1. Ca4SbAsBr2 in I-4m2: PET-OMat-S (machine-learned potential) atomic volume 31 Å³/atom
2. MgCdTe2 in Pmc21: SevenNet-0+D3(BJ) (machine-learned potential) atomic volume 34 Å³/atom
3. fcc Ir in Fm-3m, -1.5% biaxial strain in the (110) plane: DFT-LDA atomic volume 13 Å³/atom; vs measured: unstrained Ir (Fm-3m): volume 14.15 Å³/atom (diffraction)
4. Ir2RuSi2 in P-3m1: optB88-vdW atomic volume 15 Å³/atom